Calculated properties

La2Ti2O5Se2 (I4/mmm), on the lattice of La2Hf2O5Se2
functional: DFT-r2SCAN
mean nearest-neighbor separation: 2.249 Å
average nearest-neighbor distance at the 5-coordinate Ti site: 2.008 Å

MgCdHg2S4 (P4mm, no. 99)
functional: DFT-PBEsol
formation enthalpy: -0.5 eV/atom

Cl (I4/m, no. 87)
functional: HSE06+D3
remark: doubtful: two programs disagree under rev-vdW-DF2
density ρ: 1.623 g cm⁻³
mean nearest-neighbor separation: 1.971 Å
mean first-shell distance at the Cl site: 1.971 Å
lab value: Cl2 (solid, Cmce): density 2.03 g/cm³ (solid state)

Pt6CoSi7 (P4/mmm, no. 123)
functional: DFT-PBEsol
formation enthalpy: -0.3 eV/atom

LaIrH6 (R-3m, no. 166)
functional: DFT-PBEsol
formation enthalpy: -0.6 eV/atom

cubic AlAs, -1% biaxial strain in the (001) plane
functional: PET-OMat-S (machine-learned potential)
strain energy: 1.665 meV per atom
mean biaxial stress (tension positive): -1.122 GPa

Cr2Pd3Pt3 (Fmmm)
functional: DFT-PBEsol
remark: not the ground state
mean density of states in a window of roughly ±0.4 eV centred on E_F: 1.324 states/eV per atom
highest spin magnetic moment among all atomic sites: 2.785 μ_B

Sn2NiF6 (P-3), spins ferromagnetic
functional: BEEF-vdW
highest spin magnetic moment among all atomic sites: 1.671 μ_B

L10 FeNi
functional: DFT-PBEsol
volume per atom: 11 A^3/atom
lab value: volume 11.49 Å³/atom (diffraction)

Nd2InNO3 (I4mm)
functional: DFT-PBEsol
volume per atom: 15 A^3/atom

Co2Pd5Cu (I4/mmm)
functional: GAM
total magnetic moment per atom: 0.7 μB/atom

Cu5SnSi (P4/mmm, no. 123)
functional: DFT-PBEsol
volume per atom: 14 A^3/atom

Rb2CoF4 (I4/mmm, no. 139), +2% uniaxial strain along [110]
functional: DFT-r2SCAN
volume per atom: 17 A^3/atom

C5FeO5 (C2/c), at 6 GPa
functional: DFT (LDA)
CBM effective mass: 4.05 m0

MnNi5Cu2 (I4/mmm, no. 139)
functional: DFT-PBEsol
lattice parameter a: 3.525 Å
cell parameter along the c axis: 13.89 Å
density ρ: 9.144 g cm⁻³
mean nearest-neighbor separation: 2.465 Å
d_min(Ni–first shell): 2.459 Å
longest center-to-vertex distance in the Ni coordination polyhedron: 2.496 Å

SnGeO4 (I41/amd, no. 141)
functional: DFT-r2SCAN
reciprocal of the direction-averaged inverse hole effective mass: 2.682 m0
G_Hill: 82.20 GPa
VRH Young's modulus: 217.6 GPa
C11: 355.8 GPa
C12: 86.99 GPa

EuPtAl2 (R-3m)
functional: MACE-MPA-0 (machine-learned potential)
G_Hill: 32.84 GPa
VRH Young's modulus: 85.59 GPa
energy per atom referenced to the Cmcm structure: 108.9 meV per atom
Poisson's ratio ν_H in the Hill approximation: 0.303
longitudinal sound velocity v_l (polycrystalline): 3.920 km/s
polycrystalline shear wave velocity: 2.084 km/s

CdHfO3 (R32, no. 155), R3 order with 12% unlike pairs
functional: DFT-PBEsol
E − E(R-3 ordering): 155.0 meV per atom

Sn2GeSe3 (C2/c, no. 15)
functional: SevenNet-0 (machine-learned potential)
formation enthalpy: -0.4 eV/atom

Ta5WRu4 (P4/mmm, no. 123)
functional: DFT-r2SCAN
formation enthalpy: -0.3 eV/atom

Sc3In2N5 (Immm, no. 71), +3% biaxial strain in the (100) plane, other dimensions held
functional: DFT-PBEsol
min. optical phonon freq. at Γ (imag. as negative): 95.87 cm⁻¹

Ti3C2Si MAX phase, +1% biaxial strain in the (10-10) plane
functional: DFT-PBEsol
mean density of states in a window of roughly ±0.4 eV centred on E_F: 0.309 states/eV per atom
strain energy: 3.142 meV per atom
mean biaxial stress (tension positive): 4.195 GPa

MnPt7 (Cmmm, no. 65), -0.75% biaxial strain in the (001) plane
functional: DFT-r2SCAN
mean density of states in a window of roughly ±0.2 eV centred on E_F: 1.036 states/eV per atom
spin polarization around the Fermi energy: 14.46 %
highest spin magnetic moment among all atomic sites: 3.918 μ_B

Sc5SeTe4 (R-3m)
functional: DFT-r2SCAN
C33: 99.05 GPa
C44: 54.04 GPa
Poisson's ratio ν_H in the Hill approximation: 0.290
longitudinal sound velocity v_l (polycrystalline): 4.561 km/s
polycrystalline shear wave velocity: 2.482 km/s
Debye temperature from elastic wave velocities: 284.0 K

C2Cl4N3P (Cmcm, no. 63), at 4 GPa
functional: r²SCAN+D3(BJ)
longest center-to-vertex distance in the Cl coordination polyhedron: 1.958 Å
(V − V_0)/V_0: -15.76 %

Al5PSb4 (R3m, no. 160)
functional: DFT-HSE06
calculated E_g^dir: 0.940 eV
reciprocal of the direction-averaged inverse hole effective mass: 0.226 m0

PtF2 (P42/mnm, no. 136)
functional: DFT-PBEsol
remark: doubtful: a missing or small moment may come from starting with too little spin, or none
mean density of states in a window of roughly ±0.2 eV centred on E_F: 0.714 states/eV per atom

ZrNiPdSi2 (I-4m2, no. 119)
functional: DFT-HSE06
calculated bandgap: 0.0 eV

InSb (P63/mmc, no. 194), on the lattice of InAs
functional: DFT-PBEsol
bulk modulus K: 128 GPa
lab value: unstrained InSb (zincblende, F-43m): bulk modulus 47 GPa

IrSeBr (Pmmn, no. 59), at 3 GPa
functional: HSE06+D3(BJ)
calculated bandgap: 0.7 eV

LaNiRuSn2 (P4/nmm, no. 129)
functional: LAK
remark: doubtful: it includes the strain energy of another functional's geometry
formation enthalpy: -0.4 eV/atom

In3AlP2Sb2 (Amm2, no. 38)
functional: PBE0
calculated bandgap: 1.3 eV